| Crystal | Space group | System | Method | V/N [A^3/atom] | measured |
|---|---|---|---|---|---|
| 10H-SiC | P3m1 | at 4 gigapascals | optB86b-vdW | 10.3 | SiC (P3m1) at ambient pressure: volume = 10.34 Å³/atom (diffraction) |
| Ge5SSe2Te2 | R3m | - | PBEsol | 23.0 | - |
| Cd2HgMgTe4 | Pmm2 | - | MS-B86bl | 35.3 | - |
| AlCd | P-3m1 | (4,4) superlattice | HSE12s | 20.1 | - |
| IrGe2 | I4/mcm | - | HSE06 | 15.7 | - |
| Hf4CN3 | P4/mmm | - | PBEsol | 11.6 | - |
| Pd2AgS3 | P-3m1 | - | TPSSh | 18.4 | - |
| half-Heusler TiCoAs | - | at 12 gigapascals | LDA | 13.1 | - |
| ReRh2 | Cmcm | - | SevenNet-0 (machine-learned potential) | 14.4 | - |
| Ba2HgO2Cl2 | C2/m | - | PBEsol | 24.0 | - |
| N | Immm | - | vdW-DF3-opt1 | 19.7 | - |
| RuPdGaAl | F-43m | - | r²SCAN+D3(BJ)-ATM | 13.6 | - |
| half-Heusler TiCoSb | - | - | WC | 16.4 | - |
| Tl2Ag2SeTe | P-6m2 | - | AM05 | 27.0 | - |
| Cu2GeS4 | I-42m | - | PET-OMat-S (machine-learned potential) | 20.0 | - |
| PbCl4 | C2/c | at 1.5 gigapascals | HSE06+D3(BJ) | 26.8 | PbCl4 (C2/c) at ambient pressure: volume = 30.40 Å³/atom (150 K, diffraction) |